hcp Mg(0001) surface, 20.6 Å film | PBE | work function 3.7 eV [experiment: work function = 3.84 eV (hcp, (0001) face)]
h-ZrRuP in P-62m, arsenic on the phosphorus site (next to 3 Ru and 6 Zr), 16.7% As | MS2 | density of electronic states g(E) within roughly 0.4 eV on either side of the Fermi level 0.497 states/eV per atom